Simulation summary

InCl$_{2}$Br (C2/m, monoclinic), +1.5% shear strain between [010] and [001] by HISS → calculated bandgap 4.88 eV
zinc-blende HgTe, +3% uniaxial strain along [111] by r2SCAN → calculated bandgap 0.00 eV; vs experiment: unstrained HgTe (F-43m): band gap 0 eV (a semimetal, at an unstated temperature)